## polar orthorhombic HfO<sub>2</sub> (space group 29) with cation-site Y at 6.25% and compensating O vacancies on 1.56% of the O sublattice, (001) growth plane, -1% biaxial strain, disorder represented by a single quasi-random Hf<sub>30</sub>Y<sub>2</sub>O<sub>63</sub> supercell
LDA results
remark: not checked against measurements
lattice constant a: 5.142 Å
lattice constant b: 4.943 Å
lattice constant c: 5.062 Å

## YZn<sub>3</sub> [#62], short axis b, intermediate axis a, long axis c
r2SCAN results
lattice constant a: 6.634 Å
lattice constant b: 4.344 Å
lattice constant c: 10.012 Å
expt.: a = 6.69, b = 4.405, c = 10.111 Å (diffraction, on the paper's own axes)

## rutile TiO<sub>2</sub> supercell (12 formula units) containing 1 oxygen vacancy and 2 Al substituting for Ti, most stable configuration found, fully relaxed, Pm symmetry, ideal rutile axes, a ≤ b
LDA results
remark: not checked against measurements
lattice constant a: 4.526 Å
lattice constant b: 4.526 Å
lattice constant c: 2.915 Å
volume per formula unit: 29.85 Å³
largest deviation of a cell angle from 90°: 1.3 degrees

## wurtzite GaN with 8.33% In on the cation sublattice, (0001) growth plane, +2% biaxial strain, disorder represented by a single quasi-random Ga<sub>44</sub>In<sub>4</sub>N<sub>48</sub> supercell
r2SCAN+rVV10 results
remark: not checked against measurements
lattice constant a: 3.271 Å
lattice constant c: 5.163 Å

## In-doped zinc-blende GaN (25% of cations replaced), relaxed lattice parameters and positions (zero stress), one Ga<sub>36</sub>In<sub>12</sub>N<sub>48</sub> SQS, no configurational averaging
PBEsol results
remark: not checked against measurements
lattice constant a: 4.618 Å

## Zn/Sn co-substituted wurtzite AlN with cation-site fractions of 12.5% Zn and 12.5% Sn, relaxed lattice parameters and positions (zero stress), one Al<sub>36</sub>Zn<sub>6</sub>Sn<sub>6</sub>N<sub>48</sub> SQS, no configurational averaging
HSE06 results
remark: not checked against measurements
lattice constant a: 3.174 Å
lattice constant c: 5.092 Å

## Ce-doped polar orthorhombic Hf<sub>0.5</sub>Zr<sub>0.5</sub>O<sub>2</sub> (Pca2₁) with Ce on 3.12% of cation sites, relaxed lattice parameters and positions (zero stress), one Zr<sub>16</sub>Hf<sub>15</sub>CeO<sub>64</sub> SQS, no configurational averaging
PBEsol results
lattice constant a: 5.252 Å
lattice constant b: 5.049 Å
lattice constant c: 5.071 Å

## polar orthorhombic Hf<sub>0.5</sub>Zr<sub>0.5</sub>O<sub>2</sub> (space group 29) with cation-site Ga at 6.25% and compensating O vacancies on 1.56% of the O sublattice, (001) growth plane, -2% biaxial strain, disorder represented by a single quasi-random Hf<sub>15</sub>Zr<sub>15</sub>Ga<sub>2</sub>O<sub>63</sub> supercell
r2SCAN results
remark: not checked against measurements
lattice constant a: 5.158 Å
lattice constant b: 4.937 Å
lattice constant c: 5.136 Å